Calculated properties

Q: What does DFT (PBEsol) give for a 2D sheet of Na$_{2}$ReI$_{3}$Br$_{3}$ (remark: doubtful: the cell and its end members may not have kept one structure)?
A: The ΔE$_{mix}$ vs. isostructural 2D Na$_{2}$ReI$_{6}$ and 2D Na$_{2}$ReBr$_{6}$ is 2.554 meV/atom.

Q: What does DFT (PBE) give for the (110) surface of CoCuAl2 (Cmme) (6.4 Å film)?
A: The average distance from each atom to its closest neighbor is 2.451 Å, the geometric slab thickness excluding atomic radii is 4.526 Å and the shortest interatomic distance is 2.395 Å.

Measurements on GaP (F-43m) find an ionisation energy of 5.83 eV (photothreshold).
Task: estimate the DFT (PBE) result for the 2H-GaP(10$\bar{1}$0) surface (13.4 Å thin film).
Answer: IP 5.2 eV

Q: What does DFT (PBEsol) give for a neutral Se antisite on the Mn site in MnSe (C2/m, No. 12) (Se-rich chemical potentials, 36 atoms per supercell, biaxial ε$_{∥}$ = +2% in (11$\bar{2}$0))?
A: The energy of formation is 1.3 eV.

Task: estimate the DFT (PBE) result for Bi replacing Ti in TiGeO$_{4}$ (Pnc2, No. 30) (1 of 4 replaced).
Answer: cell parameter a 4.975 Å, unit cell dimension b 4.616 Å, unit-cell parameter c 5.539 Å, average bond length at the dopant site (6 nearest neighbors) 2.207 Å and lattice volume change on a per-atom basis 5.652 %

Q: What does DFT (PBE) give for Hf replacing Ta in CaTaFe$_{4}$ (F$\bar{4}$3m, No. 216) (1 of 4 replaced)?
A: The average DOS within approximately ±0.4 eV of the Fermi level is 0.752 states/eV per atom, the spin polarization around the Fermi energy is 1.17 %, the net spin magnetisation per cell is 23.63 μ_B and the highest spin magnetic moment among all atomic sites is 1.814 μ_B.

Task: estimate the PBE+D3(BJ) result for Rb replacing Cs in ordered Cs$_{0.25}$K$_{0.75}$Cl (C2/m, No. 12) (1 of 4 replaced) (remark: doubtful: it includes the strain energy of another functional's geometry).
Answer: ΔE$_{sub}$ 0.0 eV

Task: estimate the DFT (PBEsol) result for ordered Hg$_{0.8}$Zn$_{0.2}$Se (R3m, No. 160).
Answer: calculated highest occupied to lowest unoccupied eigenvalue gap 0.000 eV

Q: What does SevenNet-0 (machine-learned potential) give for Ag3SbO4 (P-43n)?
A: The Voigt-Reuss-Hill Poisson ratio ν$_{VRH}$ is 0.429, the aggregate compressional wave velocity V$_{P}$ is 3.637 km s⁻¹, the polycrystalline shear wave velocity is 1.282 km s⁻¹ and the Debye characteristic temperature from elastic data is 172.5 K.

Q: What does PET-OMat-S+D3(BJ) (machine-learned potential) give for Cd2HgSeTe2 (P3m1)?
A: The ΔH$_{f}$ is -0.3 eV atom⁻¹.

Q: What does DFT (PBEsol) give for a neutral vacant O site (next to 2 Cd and 4 Mg) in Mg$_{5}$CdO$_{6}$ (C2/m, No. 12) (24-atom simulation cell, with respect to the elemental phases)?
A: The energy of formation is 4.6 eV.

Task: estimate the PBE+D3(BJ) result for ScAgP$_{2}$S$_{6}$ (P$\bar{3}$1c, No. 163).
Answer: calculated minimum direct band gap 1.862 eV

Task: estimate the DFT (PBEsol) result for the ordered CdSe$_{0.5}$Te$_{0.5}$(11$\bar{2}$0) surface (P3m1, No. 156) (6.7 Å thin film).
Answer: conduction band minimum below the vacuum level 3.9 eV

Q: What does DFT (PBE) give for Nb replacing Ti in ordered Zr$_{0.5}$Ti$_{0.5}$O$_{2}$ (C2/m, No. 12) (1 of 6 replaced) (remark: doubtful: it includes the strain energy of another functional's geometry)?
A: The ΔE$_{sub}$ is 1.7 eV.

Q: What does DFT (r2SCAN) give for the (11-20) surface of CuPt-ordered InGaSb2 (R3m) (9.1 Å film)?
A: The specific surface energy is 0.5 J/m2.

Task: estimate the PET-OMAD-S (machine-learned potential) result for the IrMoO$_{5}$(110) surface (Amm2, No. 38) (6.8 Å thin film).
Answer: specific surface energy 1.1 J/m2

Q: What does DFT (PBEsol) give for the (110) surface of Ru2CoNi (Pmmm) (4.2 Å film)?
A: The average distance from each atom to its closest neighbor is 2.443 Å, the geometric slab thickness excluding atomic radii is 2.066 Å and the shortest interatomic distance is 2.405 Å.

Task: estimate the PBEsol+D3(BJ) result for ordered Zn$_{0.5}$Cd$_{0.5}$CO$_{3}$ (R$\bar{3}$, No. 148).
Answer: orientationally averaged effective hole mass (harmonic average) 1.696 m0 and mixing energy relative to CdCO$_{3}$ and ZnCO$_{3}$ in the R$\bar{3}$c structure -0.153 meV/atom

Q: What does revPBE give for the ordered Hf$_{0.5}$Zr$_{0.5}$N(11$\bar{2}$0) surface (P$\bar{6}$m2, No. 187) (9.4 Å thin film) (remark: doubtful: it includes the strain energy of another functional's geometry)?
A: The specific surface energy is 2.5 J/m2.

Q: What does revPBE+SOC give for Cu$_{2}$SeBr (R3m, No. 160)?
A: The average DOS within approximately ±0.4 eV of the Fermi level is 0.549 states/eV per atom.

Measurements on Ga0.25Al0.75N (alloy, P63mc) find a band gap of 5.2 eV (film, doped, 295 K, photoluminescence).
Task: estimate the HSE06@PBE result for the ordered Ga$_{0.25}$Al$_{0.75}$N(010) surface (Cm, No. 8) (7.8 Å thin film).
Answer: calculated band gap 3.7 eV

Q: What does SCAN give for a neutral vacant Si site (site 11 of 11) in GeSi$_{11}$ (Cm, No. 8) (36-atom supercell, Ge-rich conditions) (remark: doubtful: it includes the strain energy of another functional's geometry)?
A: The energy of formation is 3.7 eV.

Task: estimate the DFT (PBEsol) result for a neutral Li interstitial in WMoS3Se (P3m1) (24-atom cell, from the pure elements) (remark: doubtful: it includes the strain energy of another functional's geometry).
Answer: energy of formation -0.5 eV

Task: estimate the DFT (PBE) result for a neutral W-on-Se antisite (site 1 of 3) in W3MoSe6Te2 (P-6m2) (36-atom cell, from the pure elements) (remark: doubtful: it includes the strain energy of another functional's geometry).
Answer: energy of formation 5.6 eV

Task: estimate the r2SCAN+D3(BJ)-ATM result for ordered Mg$_{2}$Sn$_{0.5}$Si$_{0.5}$O$_{4}$ (F$\bar{4}$3m, No. 216).
Answer: ΔH$_{f}$ -2.8 eV atom⁻¹

Task: estimate the MACE-MPA-0 (machine-learned potential) result for Cl replacing Se in rocksalt PbSe (1 of 16 replaced).
Answer: ΔE$_{sub}$ -0.7 eV

Task: estimate the DFT (r2SCAN) result for a 2D sheet of NbW$_{3}$Te$_{4}$Se$_{4}$.
Answer: work function φ 5.2 eV

Q: What does DFT (r2SCAN) give for a neutral vacant Au site in ScAu$_{3}$ (P6$_{3}$/mmc, No. 194) (24-atom simulation cell)?
A: The average outward displacement of the defect's nearest neighbors is -0.043 Å and the maximum atomic displacement in the host lattice is 0.076 Å.

Q: What does r2SCANh give for Au replacing Hg in ordered Hg$_{0.5}$Zn$_{0.5}$S (P6$_{3}$mc, No. 186) (1 of 8 replaced) (remark: doubtful)?
A: The net spin magnetisation per cell is 0.000 μ_B and the highest spin magnetic moment among all atomic sites is 0.000 μ_B.

Q: What does DFT (PBEsol) give for K4NiPdAs4 (C2/m)?
A: The Voigt–Reuss–Hill shear modulus is 13.07 GPa, the polycrystalline Young's modulus (Hill) is 33.03 GPa, the Γ-point frequency of the computational cell's topmost phonon branch is 325.1 1/cm, the mixing energy relative to K$_{2}$NiAs$_{2}$ and K$_{2}$PdAs$_{2}$ in the Cmcm structure is -1.276 meV/atom, the Voigt-Reuss-Hill Poisson ratio ν$_{VRH}$ is 0.264 and the aggregate compressional wave velocity V$_{P}$ is 3.243 km s⁻¹.

Q: What does PBE+rVV10L give for a sheet of NbSeTe (P63mc) (1 layer) (remark: doubtful)?
A: The work function φ is 5.0 eV.

Q: What does vdW-DF-cx give for a 2D sheet of WSSe (P3m1, No. 156) (1L nanosheet) (remark: doubtful)?
A: The IP is 5.9 eV.